Computed values

Q: What does DFT-PBEsol give for ZnAgSbO4 (I-4) (remark: without LO-TO splitting)?
A: The highest Γ-point phonon frequency is 709 1/cm.

Task: estimate the DFT-r2SCAN result for CdCa4Te5 (I4/mmm) (remark: without LO-TO splitting).
Answer: highest Γ-point phonon frequency 189 1/cm

Task: estimate the MACE-MPA-0 (machine-learned potential) result for magnesium selenate (I-4) (remark: without LO-TO splitting).
Answer: highest Γ-point phonon frequency 851 1/cm

Task: estimate the MACE-MPA-0 (machine-learned potential) result for Ba5Sb2OTe (P4/mmm) (remark: without LO-TO splitting).
Answer: highest Γ-point phonon frequency 187 1/cm

Task: estimate the DFT-r2SCAN result for Pt2Nb (I4/mmm) (remark: without LO-TO splitting).
Answer: highest Γ-point phonon frequency 171 1/cm

Task: estimate the PET-MAD-S 1.6 (machine-learned potential) result for Zn3Cd3S4Se2 (P3m1) (remark: without LO-TO splitting).
Answer: highest Γ-point phonon frequency 337 1/cm

Q: What does PET-OMat-S (machine-learned potential) give for Ni5SiAs (P4/mmm) (+1% uniaxial strain along [001]) (remark: without LO-TO splitting)?
A: The highest Γ-point phonon frequency is 315 1/cm.

Q: What does PET-OMat-S (machine-learned potential) give for GaAgMgTe3 (Cm) (remark: without LO-TO splitting)?
A: The highest Γ-point phonon frequency is 250 1/cm.

Q: What does PET-MAD-S 1.6 (machine-learned potential) give for cubic cadmium peroxide (Pa-3) (remark: without LO-TO splitting)?
A: The highest Γ-point phonon frequency is 903 1/cm.

Q: What does DFT (LDA) give for magnesium telluride (P42/mnm) (at 1.5 GPa) (remark: without LO-TO splitting)?
A: The highest Γ-point phonon frequency is 287 1/cm.

Task: estimate the r2SCAN+D3(BJ) result for As4Se3Te3 (Cm) (-2% biaxial strain in the (100) plane) (remark: without LO-TO splitting).
Answer: highest Γ-point phonon frequency 241 1/cm

Task: estimate the vdW-DF-cx result for WRu2Zn (Fm-3m) (remark: without LO-TO splitting).
Answer: highest Γ-point phonon frequency 247 1/cm

Task: estimate the MACE-MPA-0 (machine-learned potential) result for CoTa2 (I4/mcm) (remark: without LO-TO splitting).
Answer: highest Γ-point phonon frequency 237 1/cm

Task: estimate the DFT-r2SCAN result for Ga3Sc2N5 (Imm2) (remark: without LO-TO splitting).
Answer: highest Γ-point phonon frequency 686 1/cm

Task: estimate the PET-OMAD-S+D3(BJ) (machine-learned potential) result for BF2 (P21/c) (remark: without LO-TO splitting).
Answer: highest Γ-point phonon frequency 1395 1/cm

Task: estimate the DFT-r2SCAN result for CuCo2Nb3 (P-3m1) (-2% uniaxial strain along [11-20]) (remark: without LO-TO splitting).
Answer: highest Γ-point phonon frequency 254 1/cm

Task: estimate the DFT-PBEsol result for SnPb4Se2Te3 (R3m) (remark: without LO-TO splitting).
Answer: highest Γ-point phonon frequency 139 1/cm

Q: What does PET-MAD-S 1.6 (machine-learned potential) give for AlCdSiN3 (P21) (remark: without LO-TO splitting)?
A: The highest Γ-point phonon frequency is 891 1/cm.

Q: What does DFT-PBEsol give for zinc-blende ZnO (remark: without LO-TO splitting)?
A: The highest Γ-point phonon frequency is 386 1/cm.
As measured, ZnO (P63mc) has a highest zone-centre phonon of 552 cm⁻¹ (the silent B1 mode, at 10 K, by inelastic neutron scattering, on a single crystal).

Task: estimate the DFT-r2SCAN result for MgCu2SiSe4 (Pmn21) (+2.25% shear strain between [010] and [100]) (remark: without LO-TO splitting).
Answer: highest Γ-point phonon frequency 415 1/cm

Q: What does DFT-PBEsol give for KYS2 (P63/mmc) (remark: without LO-TO splitting)?
A: The highest Γ-point phonon frequency is 311 1/cm.

Q: What does r2SCAN+D3(BJ) give for Sb4Se3 (Pnma) (at 1.5 GPa) (remark: without LO-TO splitting)?
A: The highest Γ-point phonon frequency is 221 1/cm.

Q: What does DFT-r2SCAN give for CuMnAs (P4/nmm) (-1% biaxial strain in the (001) plane) (remark: not the ground state; doubtful: it relaxed to a cell whose proportions differ from the given one's by over 8%; without LO-TO splitting)?
A: The highest Γ-point phonon frequency is 220 1/cm.

Task: estimate the DFT-r2SCAN result for SrRh2Sb2 (P3221) (remark: without LO-TO splitting).
Answer: highest Γ-point phonon frequency 272 1/cm